Calculated properties

BaGaAlTe4 (space group P4/nbm)
functional: r²SCAN
calculated electronic band gap: 1.4 eV

monoclinic Al4CdAs4Se (space group No. 8)
functional: PBEsol+D3
calculated electronic band gap: 1.4 eV

orthorhombic Sc3Se (space group No. 63)
functional: WC
calculated electronic band gap: 0.0 eV

tetragonal SrHfO3 (space group I4/mcm)
functional: GW (G₀W₀@HSE06)
calculated electronic band gap: 6.4 eV
experimental value: SrHfO3 (cubic perovskite, Pm-3m): band gap = 6.1 eV

AgSbS (space group Pnma), (100) surface, 6.2 Å film
functional: HSE12s+SOC
calculated electronic band gap: 0.9 eV

Ni3Sn (space group I4/mmm), (100) surface, 5.6 Å film
functional: HSE
calculated electronic band gap: 0.0 eV
experimental value: bulk Ni3Sn (P63/mmc): band gap = 0 eV (metallic, no gap)

Ga3Co4V, (100)-cut slab, thickness ≈ 8 Å, indexed as {110} in the underlying cubic cell, Ir substituted for the outermost Co
functional: MVS
calculated electronic band gap: 0.0 eV

orthorhombic VBiO4 (space group No. 60), (010) face, slab thickness = 5.9 Å
functional: HSE
calculated electronic band gap: 4.2 eV

Ti6Al2C (space group Fm-3m)
functional: HSE
calculated electronic band gap: 0.0 eV

trigonal Ta3HfC2As2 (space group No. 156), (11-20) face, slab thickness = 5.0 Å
functional: HISS
calculated electronic band gap: 0.0 eV

hexagonal Cu6Y2Ca (space group No. 191)
functional: HISS
calculated electronic band gap: 0.0 eV

monoclinic VZr2Te4 (space group No. 12), (110) face, slab thickness = 11.2 Å
functional: HSE
calculated electronic band gap: 0.0 eV

rhombohedral GaPt3Sc4 (space group No. 166), (11-20) face, slab thickness = 11.6 Å
functional: HSE
calculated electronic band gap: 0.0 eV

orthorhombic LaCaSi2 (space group No. 63)
functional: optB86b-vdW
calculated electronic band gap: 0.0 eV

Mg3PdAu5Zn3 (space group Imm2)
functional: HSE
calculated electronic band gap: 0.0 eV

monoclinic CrCs4SeS3 (space group No. 8)
functional: r²SCAN
calculated electronic band gap: 1.2 eV

FeCo3Ga2 (space group P4/mmm), (110) surface, 4.0 Å film
functional: HSE12s
calculated electronic band gap: 0.0 eV

orthorhombic PbS2 (space group No. 58), (001) face, slab thickness = 10.9 Å
functional: GW (G₀W₀@r2SCAN)
calculated electronic band gap: 1.1 eV

rhombohedral Zn2Cd2MgSe5 (space group No. 160), (11-20) face, slab thickness = 4.1 Å
functional: HSE
calculated electronic band gap: 3.2 eV

tetragonal Ti4SiBi2 (space group No. 140), (101) face, slab thickness = 11.1 Å
functional: HSEsol
calculated electronic band gap: 0.0 eV

hexagonal Pt (space group No. 194)
functional: vdW-DF
calculated electronic band gap: 0.0 eV
experimental value: Pt (phase not stated): band gap = 0 eV (a metal, no gap)

Ba4SrPbCa2Se6S2 (space group P1)
functional: r2SCAN+rVV10
calculated electronic band gap: 2.3 eV

hexagonal NiPdGe (space group No. 189)
functional: r2SCAN+rVV10
calculated electronic band gap: 0.0 eV

tetragonal Pd2Ca3 (space group No. 127), (101) face, slab thickness = 14.5 Å
functional: vdW-DF-C09
calculated electronic band gap: 0.0 eV

cubic BiAgMg (space group No. 216), (110) face, slab thickness = 16.4 Å
functional: HSEsol
calculated electronic band gap: 0.0 eV

orthorhombic Zn2HgSSe2 (space group No. 44), (010) face, slab thickness = 8.1 Å
functional: MS1
calculated electronic band gap: 1.3 eV

tetragonal Al4ZnNi (space group No. 141), (110) face, slab thickness = 10.2 Å
functional: r²SCAN
calculated electronic band gap: 0.0 eV

Ti2TeSe6 (space group C2/m), sheet, 2 layers
functional: DFT-LDA
remark: doubtful: the gap is so narrow that the bands may be crossed or inverted
calculated electronic band gap: 0.1 eV

Si2CGe (space group C2/m), (010) surface, 3.5 Å film
functional: GGA-PBEsol
calculated electronic band gap: 0.0 eV

monoclinic InNa5S4 (space group No. 11)
functional: EV93
calculated electronic band gap: 2.8 eV

rhombohedral LuNaO2 (space group No. 166)
functional: HSE12
calculated electronic band gap: 6.0 eV

tetragonal ZnAgY4 (space group No. 123), (101) face, slab thickness = 10.2 Å
functional: HSE
calculated electronic band gap: 0.0 eV